With rVV10, we obtain for V2Cr2Al5 in Immm (-1% biaxial strain in the (001) plane) a theoretical band gap of 0.00 eV.
Calculations on CrIr2Rh in P4/mmm with PBEsol yield a theoretical band gap of 0.00 eV.
Calculations on C6H9N3S2 in P21 (at 1.5 GPa) with rVV10 yield a theoretical band gap of 1.80 eV.
With r2SCANh, we obtain for Cd6BeS3Te4 in R3m (at 8 GPa) a theoretical band gap of 1.06 eV.
With PBEsol, we obtain for PtCoO2 in R-3m a theoretical band gap of 0.00 eV. When it is measured, the band gap is 0 eV (delafossite 3R, metallic, no gap).
With OFR2, we obtain for TiCrIr6 in P-6m2 a theoretical band gap of 0.00 eV.
With HSE06, we obtain for Cs2Cu2HfTe4 in C222 a theoretical band gap of 1.77 eV.
With HSE12s, we obtain for C10H7N3 in P-1 (+2.4% biaxial strain in the (010) plane, other dimensions held) a theoretical band gap of 3.06 eV.
With PBEsol, we obtain for ordered ScTa0.5Nb0.5O4 in P2 a theoretical band gap of 3.72 eV.
With HSE06+D3, we obtain for C2Cl2FNS in P212121 (+3.6% biaxial strain in the (001) plane) a theoretical band gap of 5.24 eV.
Calculations on Li2TaBiO6 in R3 (+1.5% shear strain between [0001] and [11-20]) with HSE06 yield a theoretical band gap of 2.97 eV.
Calculations on Sr5N2Se2 in C2/m (at 2 GPa) with N12-SX yield a theoretical band gap of 1.58 eV.
Calculations on 4H-SnS2 in P63mc (-2% uniaxial strain along [11-20]) with HSE06+D3 yield a theoretical band gap of 2.16 eV. Experiment gives unstrained SnS2 (4-layer polytype, P63mc) a band gap of 2.22 eV (optical absorption).
Calculations on ordered ZrRhSb0.25As0.75 in P-43m (-2.25% uniaxial strain along [001], other dimensions held) with HSE06 yield a theoretical band gap of 1.58 eV.
Calculations on Ti2Ta2Nb2C3 in C2/m (+1.5% biaxial strain in the (001) plane) with r2SCAN yield a theoretical band gap of 0.00 eV.
With HSE06, we obtain for ZrCoGe in Pnma a theoretical band gap of 0.00 eV.